Compound  Space group  Case  Functional  Remark  Net magnetic moment [μB per atom]  experimental value
PtFeSb  P-62m  external pressure of 6 GPa  PBE  -  0.79  -
CoRu2  P63/mmc  -  PBE  doubtful  0.35  -
CoBaSO  Cmcm  +2.25% strain along the [010] axis, no transverse cell relaxation  WC  -  0.73  -
L21 Co2FeGe  -  external pressure of 5 GPa  LDA  -  1.31  Co2FeGe (Fm-3m) at ambient pressure: saturation moment per atom = 1.39 μB (at 4.2 or 5 K)
Ga2Fe9Ge  I4/mmm  -  PBE  -  1.52  -
FeIr  R-3m  +3% biaxial strain in the (0001) plane  PBE  -  0.00  -
LiMnPO4 (lithium manganese phosphate)  Pnma  +3% strain along the [001] axis, no transverse cell relaxation  r2SCAN  not the ground state  0.71  -
NiRe2Na2O7  Cmcm  -  PBE+U  -  0.00  -
CoCdF4  Cmmm  under +4.5% shear between [001] and [100]  PBEsol  -  0.50  -
CoMnB2  P21/m  -  PBE  -  0.49  Co0.5Mn0.5B (alloy, Pnma): saturation moment per atom = 0.4245 μB (VSM)
Cr3NiAs4  P-3m1  -  PBEsol  -  0.77  -
Ba3RuCrO7  I4mm  -  r2SCAN  -  0.00  -
Mn2PBr  R3m  -  LDA  -  0.49  -
Pd8Cr6Be15  I-42m  -  PBE  -  0.00  -
cubic perovskite rubidium manganese fluoride  -  +2.4% biaxial strain in (001), no Poisson relaxation  r2SCAN  -  0.00  -
L10 NiFe  P4/mmm  started as Cmmm  PBEsol  -  1.57  NiFe (alloy, Fm-3m): saturation moment per atom = 1.64 μB (magnetic induction)
CdFeNa2As2  P-4m2  ferromagnetic (110) sheets with alternating magnetization  PBEsol  -  0.00  -
Mo3Zr2NbN6  P3m1  -  rVV10  doubtful  0.05  -
FeCoPdNi  Pmmm  on the lattice of FePtPdNi  PBEsol  -  1.44  unstrained Fe0.25Co0.25Ni0.25Pd0.25 (alloy, Fm-3m): saturation moment per atom = 1.458 μB (50 K, isothermal magnetization curve)
FeB  Pnma  +2.4% uniaxial strain along [010], other dimensions held  WC  -  0.55  unstrained FeB (Pnma): saturation moment per atom = 0.549 μB (powder, magnetometry)
ReMo3S4Se4  P3m1  (0001) biaxial strain, ε = -1.5%  r2SCAN+rVV10  -  0.07  -
Mn3MgF8  Immm  -  r2SCAN  -  0.42  -
SbFe3F12  Im-3m  -  PBE+U  -  0.31  -
EuSe  Fm-3m  -  r2SCAN  -  3.50  saturation moment per atom = 3.35 μB (NaCl type, 0 K, ferromagnetic state in applied field)